Computed values

Compound; Space group; Case; expt.; Theory; Result
PdAu2Fe4; Cmmm; -; -; PBEsol; net spin moment 1.60 Bohr magnetons per atom
CrHgO2; R-3m; -; -; r2SCAN; "crystallographic density Dx 8.905 g/cm^3; average nearest-neighbor distance 2.112 Å; lattice parameter along the a axis 2.935 Å; unit-cell edge length c 21.34 Å; average nearest-neighbor distance at the 2-coordinate Hg site 2.581 Å"
CoPdPt6Ni6; Cm; -; -; MACE-MPA-0 (machine-learned potential); "G_VRH 80.61 GPa; aggregate Young's modulus Y (VRH) 215.6 GPa; isotropic Poisson ratio (VRH) 0.337; speed of sound (longitudinal, polycrystalline) 4.727 km s⁻¹; vt (polycrystal) 2.341 km s⁻¹; Debye characteristic temperature from elastic data 327.6 K"
HfTaW2C4; C2/m; -0.8% biaxial strain in the (001) plane; -; r2SCAN; "longest W bond length in the first coordination shell 2.361 Å; perpendicular strain ε⊥ along the (001) normal 0.464 %"
In4GeSb2Te; I-42m; -; -; PET-OMAD-S+D3(BJ) (machine-learned potential); mean atomic volume 32.2 Å3/atom
SrNbNO2; P4/mmm; -; -; PBEsol; Debye characteristic temperature from elastic data 635.9 K
NbSiSe; P4/nmm; -; -; SOGGA; theoretical electronic band gap 0.00 eV
Ca3CuN2O; P4/mmm; +2% uniaxial strain along [001]; -; PBEsol; mean atomic volume 14.7 Å3/atom
LiNbO3; R3m; -; LiNbO3 (rhombohedral, R3c): formation enthalpy = -2.782 eV/atom (powder, 298 K, oxide melt solution calorimetry with thermochemical cycle); r2SCAN; heat of formation -2.70 eV per atom
CaBi2HfO6; R3; -; -; r2SCAN; heat of formation -2.48 eV per atom
Zr3Se2; I4/mmm; at 4.5 GPa; -; LDA; theoretical electronic band gap 0.00 eV
In3Al2GaN5As; Cm; -; -; HSE06; theoretical electronic band gap 0.00 eV
Tl2SrZn2S4; C2/m; -; -; RS-DDH; theoretical electronic band gap 2.80 eV
CdSr2RhO5; Immm; -0.75% biaxial strain in the (001) plane; -; r2SCAN; mean atomic volume 14.0 Å3/atom
hexachlorobenzene (C6Cl6); -; -; -; r2SCAN+D3(BJ); mean atomic volume 18.9 Å3/atom
NbCrMo2C2N2; P-3m1; -; -; PBEsol; heat of formation -0.45 eV per atom